Computed values

DFT-HSE06 gives sanmartinite (zinc tungstate) a calculated smallest direct band-gap energy Eg,dir of 4.43 eV. r²SCAN+U predicts that MnP4O11 (P2_1/c) has a calculated smallest direct band-gap energy Eg,dir of 4.55 eV. r²SCANh gives SrCu3Sn4O12 (Im-3) a calculated smallest direct band-gap energy Eg,dir of 2.89 eV, a mass density of 6.96 g/cm3 and an energy relative to competing phases of 7 meV per atom. DFT-HSE06 predicts that CsNaS (P4/nmm) has a calculated smallest direct band-gap energy Eg,dir of 3.60 eV and a calculated band-gap energy (incl. SOC) of 3.45 eV. DFT-HSE06 gives LiBaP (P63/mmc) a calculated smallest direct band-gap energy Eg,dir of 1.69 eV. DFT-HSE06 predicts that PbMg2Cl6 (P-31m) has a calculated smallest direct band-gap energy Eg,dir of 5.27 eV and a calculated band-gap energy (incl. SOC) of 4.21 eV. DFT-HSE06 predicts that Ag2InAlSe4 (I-4) has a calculated smallest direct band-gap energy Eg,dir of 1.58 eV and a calculated band-gap energy (incl. SOC) of 1.52 eV. DFT-HSE06 predicts that KMgBi (P4/nmm) has a calculated smallest direct band-gap energy Eg,dir of 0.98 eV and a calculated band-gap energy (incl. SOC) of 0.37 eV. Measurements on it find a band gap of 0.02 eV (single crystal, 5.2 K, scanning tunnelling spectroscopy).